{"formula": "Al2AsSb", "sg": "P-4m2", "case": "neutral Al vacancy, 32-atom cell", "xc": "LDA", "theoretical largest energy gap near the Fermi level [eV]": 0.388, "theoretical gap between the highest occupied and lowest unoccupied levels [eV]": 0.000}
{"formula": "MgI2", "case": "neutral I vacancy in a sheet, 36-atom cell", "xc": "HSE06", "theoretical largest energy gap near the Fermi level [eV]": 2.600, "theoretical gap between the highest occupied and lowest unoccupied levels [eV]": 1.331, "net μ_spin per cell [Bohr magnetons]": 1, "largest on-site spin moment [Bohr magnetons]": 0.032}
{"formula": "3R delafossite YCuO2", "case": "Mg_{Cu} center, 1 out of 7", "xc": "PBE", "theoretical largest energy gap near the Fermi level [eV]": 1.779, "theoretical gap between the highest occupied and lowest unoccupied levels [eV]": 0.000, "observed": "undoped YCuO2 (phase not stated): optical gap 3.5 eV"}
{"formula": "alpha-Si3N4", "case": "S_{N} center (site 4 of 4), 1 out of 16", "xc": "r2SCAN", "remark": "doubtful: the moment doesn't fit the electron count, so bands are partly filled on this k-mesh", "theoretical largest energy gap near the Fermi level [eV]": 4.518, "theoretical gap between the highest occupied and lowest unoccupied levels [eV]": 0.000, "observed": "undoped Si3N4 (P31c): optical gap 5.6 eV (powder, diffuse reflectance edge)"}